Computed values

When a SnBeAs2(11-20) slab (R3m, No. 160) (slab thickness = 4.0 Å) is calculated with BLYP+D3(BJ), the surface energy is 0.88 J/m².
We ran GGA-PBEsol on the (010) surface of GaAl2N3 (Imm2) (9.4 Å film) and found that its surface energy is 2.43 J/m².
When ordered Na0.75Li0.25H (Pm-3m, No. 221) is calculated with vdW-DF-cx, the formation energy is -0.31 eV per atom.
We ran HSE on the (11-20) surface of In2AsSb (P3m1) (4.5 Å film) and found that its theoretical band gap is 2.19 eV. In the lab, InAs0.50Sb0.50 (alloy, zinc blende, F-43m) shows a band gap of 0.11 eV (film, 5 K, magneto-infrared transmission).
When antifluorite Mg2Ge is calculated with GGA-PBE, the lattice constant a is 6.421 Å, the density is 3.042 g/cm³, the mean distance to the nearest neighbour is 2.780 Å and the shortest distance between two atoms is 2.780 Å. As measured, Mg2Ge (Fm-3m) has a = 6.379 Å (CaF2 type, powder X-ray diffraction) and a density of 3.08 g/cm³ (antifluorite).
We ran LDA+U on F substituting for O (next to 1 Fe and 2 Sb) in FeSbO4 (Cmmm) (1 in 16) and found that its theoretical widest gap near the Fermi level is 0.901 eV and its theoretical gap between filled and empty levels is 0.000 eV.
We ran GGA-PBEsol on C-site Si in Ti2CGe MAX phase (dopant: Si, 25%) and found that its density of states within about 0.4 eV of the Fermi level is 0.517 states/eV per atom.
When Al substituting for Si (4-fold site) in Sn2GeSi3N8 (Imm2) (1 in 6) is calculated with GGA-PBE, the lattice constant a is 5.924 Å, the lattice constant b is 5.975 Å, the lattice constant c is 8.366 Å, the mean distance from the doped site to its 4 nearest neighbours is 1.960 Å and the change in volume per atom is 1.489 %.
We ran GGA-PBE on the (11-20) surface of Sc2Al (P63/mmc) (4.9 Å film) and found that its surface energy is 1.21 J/m².
We ran revPBE on an ordered In0.5Al0.5P0.5As0.5(11-20) slab (R3m, No. 160) (slab thickness = 4.1 Å) and found that its electron affinity is 3.50 eV.
We ran r²SCAN on a MgKSb(10-10) slab (P63mc, No. 186) (slab thickness = 8.3 Å) and found that its theoretical smallest direct gap is 1.143 eV.
We ran DFT-LDA on a GaSb(110) slab (slab thickness = 13.0 Å) and found that its electron affinity is 4.14 eV. As measured, it has an electron affinity of 4.06 eV (single crystal, (110) face, photoelectric threshold minus gap).
We ran GGA-PBEsol on ordered Si0.75Ge0.25O2 (P1, No. 1) and found that its density is 2.236 g/cm³, its mean distance to the nearest neighbour is 1.633 Å, its lattice constant a is 4.962 Å and its mean distance from Si to its 4 nearest neighbours is 1.627 Å.
We ran WC on the (001) surface of α-cristobalite-like CO2 (P41212) (7.1 Å film) and found that its ionization potential is 8.84 eV.
When Ga7As2P2Sb3 (P1, No. 1) is calculated with GGA-PBE, the density is 5.004 g/cm³, the mean distance to the nearest neighbour is 2.476 Å, the lattice constant a is 7.179 Å, the lattice constant b is 7.187 Å, the lattice constant c is 7.192 Å and the mean distance from As to its 4 nearest neighbours is 2.504 Å.
We ran GGA-PBE on Al3N2P (Imm2, No. 44) and found that its formation energy is -0.95 eV per atom.
We ran MACE-MPA-0 (machine-learned potential) on TiSi (Cmmm) and found that its volume is 14.4 Å³ per atom.
We ran PET-OMAD-S (machine-learned potential) on Se-site Br (site 5 of 5) in ordered NbS0.75Se1.25 (P3m1, No. 156) (on 1 of 15 sublattice sites) (remark: doubtful: it includes the strain energy of another functional's geometry) and found that its substitution energy is -0.52 eV.
We ran TPSS on a free-standing 2D crystal of PtSnSe2S2 and found that its ionization potential is 5.50 eV.
When Ba2TaSnO6 (Fm-3m) is calculated with SevenNet-0 (machine-learned potential), the formation energy is -2.60 eV per atom.
When ordered Ta0.5Nb0.5P (Pmm2, No. 25) is calculated with rev-vdW-DF2, the density of states within about 0.4 eV of the Fermi level is 0.246 states/eV per atom.
When a hexagonal GeO2(0001) slab (slab thickness = 9.6 Å) is calculated with r²SCAN, the ionization potential is 8.71 eV.
We ran GGA-PBEsol on GaAuTe2 (R3m, No. 160) and found that its volume is 30.1 Å³ per atom.
When Al5In2PAs6 (Cm, No. 8) is calculated with HSE06@PBE, the theoretical band gap is 1.70 eV.